ZrCu2 (P21/m), on the lattice of ZrGe2 by LAK → electronic density of states near the Fermi level (within about 0.2 eV) 0.987 states/eV per atom
orthorhombic Y2PtCuAl4 (Amm2) by LDA → electronic density of states near the Fermi level (within about 0.2 eV) 0.282 states/eV per atom
trigonal BaSbAsO6 (P312), external pressure of 8 GPa by PBEsol → calculated direct gap E_g,dir 3.660 eV
monoclinic Cu2GeS3 (Cc), +1.6% uniaxial strain along [001] by optB88-vdW → calculated direct gap E_g,dir 0.207 eV; vs measured: unstrained Cu2GeS3 (Cc): band gap = 1.59 eV (exciton photoluminescence)
cubic Cu6MgAl (Fm-3m) by HSE06 → K_0 110 GPa
tetragonal AgZn2AlTe4 (I-42m) by HSE06 → calculated direct gap E_g,dir 2.021 eV
CuPt-ordered In0.5Al0.5P, external pressure of 6 GPa by evGW0@r2SCAN → calculated bandgap energy 2.0 eV; vs measured: In0.5Al0.5P (alloy, F-43m): smallest direct gap = 2.69 eV (film, 5 K)
trigonal CdBr2 (P3m1) by LDA → V/N 27 Å3/atom